First-principles data

At the EAM (force field) level, MoNi3 in #194 shows a cell volume per atom of 11.9 Å3/atom. Experimentally, MoNi3 (Pmmn) has a volume of 11.90 Å³/atom (diffraction).